Calculated properties

Fe5Si (space group P-3m1); r²SCAN; photon-energy span of the hyperbolic band: 0.00 eV; C*ab: 7; lightness L*: 78; a* (CIE 1976 L*a*b*): 5; b* component in CIE L*a*b* color space: 5; minimum plasma energy over polarizations: 4.31 eV
SrLaMnNbO6 (space group P21); HSE06, on the structure from r2SCAN, of the electrons alone, at long wavelengths; refraction index: 2.106; birefringence: 0.031
F1 O3 Tb1 Ti1 (space group P2_1/c); HSEsol (remark: 4f levels left out); computed Eg (direct): 5.06 eV
Zn2BeO3 (space group Imm2); HSE; computed energy gap: 3.57 eV
(111) Co1 Ni1 V6 surface (space group Pm-3), no spin; r²SCAN; E_surf: 3.18 J/m2
B1 Ba1 F5 (space group Pmn2_1); r²SCAN; net spin moment: 0.00 μB/atom
potassium strontium orthovanadate (space group P2_12_12_1); r2SCAN+rVV10; E_form: -2.93 eV atom⁻¹
Co1 Fe8 (space group I4/mmm); r²SCAN; net spin moment: 2.56 μB/atom
As1 Ca2 I1 (space group R-3m); r2SCAN+rVV10; κL along the highest-κ direction at 300 K (r2SCAN, BTE): 2.88 W m-1 K-1; isotope effect P = κ_pure/κ_nat − 1 on the lattice thermal conductivity at 300 K in vdW-corrected r2SCAN: 0.44 %
CuCo2(PO4)2 (space group P-1), temperature: 300; Boltzmann equation in PET-OMat, on a structure that the potential relaxed and DFT didn't; MLIP-BTE average phonon linewidth normalized by frequency at 300 K: 2.02 %; wave-like tunneling fraction of κL at 300 K from the Boltzmann transport equation with a machine learning potential: 3.77 %; τ_4ph⁻¹/τ_tot⁻¹ for heat-carrying phonons at T = 300 K (machine-learned potential, Boltzmann equation): 6.2 %; κ-weighted median phonon MFP (MLIP, BTE, 300 K): 32.8 nm
B1 Cl2 K1 O3 Zn2 (space group R32); TASK; excess of the minimum direct energy gap over Eg (DFT, TASK functional): 0.42 eV
LuPdIn (space group P-62m); r²SCAN; D_calc: 10.58 g/cm³; formation energy with respect to competing phases: -29 meV per atom; E_coh: 4.47 eV atom⁻¹; DOS at the Fermi level: 0.70 per eV per atom
Ge1 Sc2 Te4 (space group C2/m); HSE06 with spin-orbit coupling; E_inv (HSE06, negative for inverted bands): 1.21 eV; HSE06+SOC band gap: 0.59 eV; topological energy gap from the HSE06 hybrid functional: 0.00 eV
(2-1-12) Ba1 Bi2 O6 surface (space group P-31m); r²SCAN; E_surf: 0.84 J/m2
Cu1 Er5 S4 (space group I4/m); Meep, on r2SCAN+rVV10; wire-grid extinction ratio (ER) at λ = 365 nm: 12.7 dB; optical transmission through the wire-grid polarizer (WGP) at 365 nm: 65 %
MgHg2CdTe4 (space group I-42m), temperature: 300; HSE; largest principal value of the lattice thermal conductivity tensor at 300 K (HSE06, phonon BTE): 1.36 W m-1 K-1; mean phonon thermal conductivity κph at 300 K for isotopically pure material (Boltzmann transport, HSE06): 1.26 W m-1 K-1; 4ph share of the total scattering rate of heat-carrying phonons at 300 K (HSE06 phonon BTE): 28.7 %; κ-weighted median phonon MFP (HSE06, BTE, 300 K): 55.3 nm; κL along a at 300 K (HSE06, BTE): 1.36 W m-1 K-1; HSE06 phonon thermal conductivity in the b direction at 300 K from Boltzmann transport theory: 1.36 W m-1 K-1
L12 Fe3Ga; r²SCAN; atomic volume: 12.1 Å3/atom; vs lab value: volume = 12.67 Å³/atom (diffraction)
Ag2 Cs2 Hf1 S4 (space group C222); TASK; excess of the minimum direct energy gap over Eg (DFT, TASK functional): 0.46 eV
LaI2Br (space group Cmc21); HSE06+D3; E_form: -1.91 eV atom⁻¹
(31-1) Ca1 Sc2 Te4 surface (space group C2/m); r2SCAN+rVV10; E_surf: 0.46 J/m2
Nd2NiSb4 (space group P-4m2); r²SCAN (remark: 4f moments left out); net spin moment: 0.00 μB/atom
Ir1 Pt1 Te3 (space group R-3m); r2SCAN+rVV10; net spin moment: 0.00 μB/atom
Cs1 Li1 S2 Zn1 (space group I-4m2); r2SCAN+rVV10; κL along the highest-κ direction at 300 K (r2SCAN, BTE): 4.03 W m-1 K-1; r²SCAN+vdW ratio κph(50 nm grains)/κph(bulk) at 300 K: 55.1 %
La1 O1 Sn1 (space group P4/nmm); r2SCAN, for the best-conducting or the mean polarisation; interband onset energy (interband ε₂ = 1, best-conducting or average polarisation): 0.32 eV
Al1 Re4 Ti5 (space group P4/mmm); r2SCAN, from the Fermi surface; mean free-carrier plasma frequency ωpl: 4.81 eV
Al1 Bi4 Ga3 (space group P-43m); r²SCAN (remark: without scattering by electrons; metallic, and in good metals electrons carry most of the heat; the lattice part leaves out scattering by electrons, so may be too high); r2SCAN phonon thermal conductivity in the a direction at 300 K from Boltzmann transport theory: 18.49 W m-1 K-1; lattice thermal conductivity along the b axis at 300 K (BTE, r2SCAN): 18.49 W m-1 K-1; lattice thermal conductivity along [001] at 300 K obtained by solving the BTE with r2SCAN force constants: 18.49 W m-1 K-1; average lattice thermal conductivity κL at 300 K without isotope scattering (Boltzmann transport equation, r2SCAN): 18.56 W m-1 K-1; κL along the highest-κ direction at 300 K (r2SCAN, BTE): 18.49 W m-1 K-1
Si1 Tc2 (space group Pnma); r²SCAN; atomic volume: 13.8 Å3/atom
Bi7 La3 (space group Cmmm); r²SCAN; median-to-maximum ratio of the plasma frequencies along the three principal axes: 0.86; solar-weighted absorptance of a planar surface: 35 %; daylight transmittance at a film thickness of 10 nm: 19 %; Q_LSP (−ε′/ε″) at 633 nm: 0.20; spectral reflectance at 633 nm: 60 %; polarization-dependent reflectance difference (633 nm): 5 points
Ba1 Pt2 Sn2 (space group P4/nmm); r²SCAN; net spin moment: 0.00 μB/atom
tetragonal yttrium oxide fluoride; r²SCAN; G-modulus: 57 GPa; tensile modulus: 150 GPa
Ba2 I1 In1 O3 (space group P4/nmm); strained cells' stresses (r2SCAN); longitudinal (P-wave) modulus fed into AMSET: 60 GPa
Al1 S1 Si1 (space group R-3m); HSE; computed Eg (direct): 2.16 eV